HSE06 run on Ba2MgGe2O7 (P-421m) finished: computed direct band gap = 5.69 eV
HSE06 run on HoTaO4 (P2/c) (remark: 4f levels left out) finished: computed direct band gap = 6.17 eV
HSE06 run on SrHfO3 (Cmcm) finished: computed direct band gap = 5.66 eV [observed: SrHfO3 (Pnma): band gap 6.1 eV (film, spectroscopic ellipsometry)]
HSEsol run on orthorhombic CaTiO3 (Pnma) finished: computed direct band gap = 3.96 eV, ρ_calc = 4.17 g/cm³, signed distance to the hull of all other phases (positive above) = -31 meV per atom [observed: smallest direct gap 3.5 eV (orthorhombic perovskite, Gamma-Gamma, approximate), density 4020 kg/m³ (perovskite)]
HSE06 run on Ca4Sb2S (I-42d) finished: computed direct band gap = 1.76 eV, computed energy gap including spin-orbit interaction = 1.59 eV
r²SCAN run on Sr2NbO4Cl (Pbcm) finished: computed direct band gap = 4.94 eV
r2SCANh run on rock-salt CaO (Fm-3m), no spin finished: computed direct band gap = 5.48 eV, ρ_calc = 3.39 g/cm³ [observed: CaO (NaCl type, Fm-3m): smallest direct gap 6.88 eV (single crystal, 2 K, direct gap at X point); CaO (lime, cubic, Fm-3m): density 3.32 g/cm³]
HSE06 run on cubic CdTe finished: computed direct band gap = 1.56 eV [observed: band gap 1.45 eV (298 K)]